First-principles data

Formula	Space group	Case	Method	Remark	Volume [Å3/atom]	observed
MnFeSe2	P-4m2	-	rev-vdW-DF2	-	18.1	-
Al3NiPt	P3m1	-	PBEsol	-	14.7	-
Li2ReBr6	P-31m	-	r²SCAN+rVV10	not the ground state	25.6	-
ZrO2	Pca21	-3% biaxial strain in the (010) plane	PET-MAD-S 1.6 (machine-learned potential)	-	10.9	unstrained ZrO2 (Pca21): volume 11.28 Å³/atom (diffraction)
BaAl4O7	C2/c	-	rigid-ion Morse (force field)	-	13.2	-
Pb2KCuS2F2	P-4m2	-	r²SCAN	-	20.2	-
Rb2CuNiCl6	P-3m1	-	PBEsol	doubtful	23.5	-
ZrAgGa	P6_3/mmc	-	PET-OMat-S (machine-learned potential)	-	18.6	-
Pt2NiSn	P4/mmm	-	PBEsol	-	15.0	-
CuBr3	R-3m	-	GFN1-xTB (tight binding)	-	26.2	-
ordered Cd0.25Zn0.75Se0.75Te0.25	R3m	-	r²SCAN	-	25.6	-
ZnSb2O6	C2/m	-	PET-OMat-S (machine-learned potential)	-	12.8	ZnSb2O6 (P42/mnm): volume 11.19 Å³/atom (diffraction)
RuAg2O5	I4mm	-	rev-vdW-DF2	-	15.1	-
KBrF6	R-3m	-	LDA	-	14.5	-
ZnTi2O4	Cmcm	-	r²SCAN	-	9.9	-
Cu2SrGeS4	I-42m	-	r²SCAN	-	20.4	Cu2SrGeS4 (P32): volume 20.81 Å³/atom (diffraction)
VPt2S2Se4	P3m1	spins alternating (0001) planes	rev-vdW-DF2	-	19.9	-
CClN	R3m	-	r²SCAN+D4	-	19.3	CClN (Pmmn): volume 21.63 Å³/atom (diffraction)
Cr4Al11	P-1	-	r²SCAN	-	14.5	-
Ag4CuNiSn2	Pm	+1% uniaxial strain along [100]	r²SCAN	-	17.1	-
NbIrGa5	P4/mmm	at 15 GPa	LDA	-	14.6	-
BaCdPF	P4/nmm	-	r²SCAN	-	22.5	-
Ag2PdO2	Immm	-	PBEsol	-	13.3	volume 13.56 Å³/atom (diffraction)
rock-salt ThN	Fm-3m	-	MS2	-	16.9	volume 17.01 Å³/atom (diffraction)